Simulation summary

orthorhombic NiGe in Pnma, -0.75% uniaxial strain along [100]; PBEsol; volume: 13.2 Å³ per atom [lab value: unstrained NiGe (Pnma): volume 13.40 Å³/atom (diffraction)]
HfTi2 in C2/m, -2.4% uniaxial strain along [001]; PBE; volume: 19.0 Å³ per atom
HfMoN4Ti2 in P3m1, #156, at 3 gigapascals; PBE; volume: 10.2 Å³ per atom
C2N2Nb3Ta in Pmm2, #25, (100) biaxial strain, ε = -1.5%; MACE-MPA-0 (machine-learned potential); volume: 10.9 Å³ per atom
ferroelectric LiO3Ta; PBEsol; volume: 10.5 Å³ per atom [lab value: volume 10.57 Å³/atom (293 K, diffraction)]
cubic Laves phase Fe2Lu, ↑↓↑↓ spin stacking of (001) planes; PBEsol; volume: 14.2 Å³ per atom
Ba2SnTiO6 in Amm2, +1% biaxial strain in the (001) plane; PBEsol; volume: 13.7 Å³ per atom
PtTl4 in Im-3m, #229, at 1 gigapascals; PBEsol; volume: 27.5 Å³ per atom
GaInO6Sc2 in P-3m1, #164; AM05; volume: 12.3 Å³ per atom
AlGa2P3 in I-4m2; CHGNet 0.3.0 (machine-learned potential); volume: 20.9 Å³ per atom
ordered Mg0.75Cd0.25O in Pm-3m, #221, (110) biaxial strain, ε = -1%; PET-OMAD-S (machine-learned potential); volume: 10.5 Å³ per atom
MoNbW2 in P2/m, #10, (001) biaxial strain, ε = +1%; AM05; volume: 16.0 Å³ per atom
SnCSi2O8 in P3m1, at 4.5 GPa; PBEsol; volume: 17.0 Å³ per atom
InN3Sc2 in C2/m, #12, (001) biaxial strain, ε = -0.8%; LDA; volume: 11.2 Å³ per atom
GeO6Si2 in C2, #5; PBE; volume: 13.5 Å³ per atom
rocksalt ClRb in Fm-3m, #225, at 1 gigapascals; MS2; volume: 34.2 Å³ per atom [lab value: ClRb (Fm-3m) at ambient pressure: volume 35.63 Å³/atom (diffraction)]
AlO4ScZn in R3m, #160, (0001) biaxial strain, ε = -2%; rigid-ion Morse (force field); volume: 10.4 Å³ per atom
SnSi4C in P3m1, +1.6% biaxial strain in the (0001) plane; r²SCAN; volume: 19.3 Å³ per atom
Ag3Au3Sn2 in Pm, #6; PBEsol; volume: 18.3 Å³ per atom
CrMnTe2 in Pmma, started as Pmc21; PBEsol; volume: 21.0 Å³ per atom
Li4NbO4 in I4/m, #87, uniaxial strain ∥ [100]: -3%; PET-MAD-S 1.6 (machine-learned potential); volume: 10.5 Å³ per atom
CaHI in P6_3/mmc, #194; PET-OMAD-S (machine-learned potential); volume: 21.5 Å³ per atom [lab value: CaHI (P4/nmm): volume 24.70 Å³/atom (diffraction)]
akimotoite (MgO3Si) in R-3, #148, (0001) biaxial strain, ε = +1.5%; r²SCAN; volume: 9.0 Å³ per atom [lab value: unstrained MgO3Si (R-3): volume 8.75 Å³/atom (diffraction)]
ordered Hf0.5Zr0.5O2 in P-4m2, #115, (001) biaxial strain, ε = +1%; WC; volume: 11.2 Å³ per atom
AlEuP2Zn in P2_1/m, #11; PBE; volume: 19.9 Å³ per atom
VTaC2 in I41/amd, -2% uniaxial strain along [100]; PBEsol; volume: 9.9 Å³ per atom
AuLa in Cmcm, #63, (001) biaxial strain, ε = -1%; r²SCAN; volume: 27.5 Å³ per atom
Ca2GaPb in Amm2, #38; PET-OMAD-S (machine-learned potential); volume: 28.2 Å³ per atom
MoNbTe4 in P-6m2, #187, (0001) biaxial strain, ε = +1.2%; rev-vdW-DF2; volume: 26.3 Å³ per atom
bcc Cr; revPBE (remark: doubtful); volume: 11.7 Å³ per atom [lab value: volume 11.99 Å³/atom (diffraction)]
Pb2TiHfO6 in P4/mmm, at 4 GPa; PBEsol; volume: 12.8 Å³ per atom
monoclinic Li2O3Zr in C2/c, #15, (001) biaxial strain, ε = -1.5%; rigid-ion Morse (force field); volume: 9.9 Å³ per atom